Simulation summary

formula & space group & case & method & volume per atom [Å3/atom] & lab value \\
\hline
ScSiO & R-3m & - & DFT (PBEsol) & 14 & - \\
Ti6Co5Ir & Immm & -1% uniaxial strain along [010] & DFT (PBEsol) & 13 & - \\
AlNaAsH & P6₃mc & - & DFT-LDA & 18 & - \\
In₂AlSe₃ & P1 & uniaxial [010] strain of +1.2% & r²SCAN+D3(BJ) & 28 & - \\
Cd₄MgSe₅ & I-4 & - & r²SCAN-L & 29 & - \\
CuMg₂ & Fm-3m & - & DFT (PBEsol) & 20 & CuMg2 (Fddd): volume 18.22 Å³/atom (diffraction) \\
Co₆PdFe₂ & C2/m & - & DFT (PBEsol) & 11 & - \\
Ga₃Rh₂Ru & P4/mmm & - & optPBE-vdW & 14 & - \\
AgY₄Mg₃ & P4/mmm & (110)-plane biaxial strain: -0.5% & PET-OMat-S (machine-learned potential) & 26 & - \\
Ru₆TiScB & P4/nmm & - & SevenNet-0 (machine-learned potential) & 14 & - \\
In₆P₄AsSb & P3m1 & - & DFT (r2SCAN) & 28 & - \\
TlTe (thallium monotelluride) & I4/mcm & - & DFT (PBEsol) & 31 & TlTe (P42/nmc): volume 31.97 Å³/atom (diffraction) \\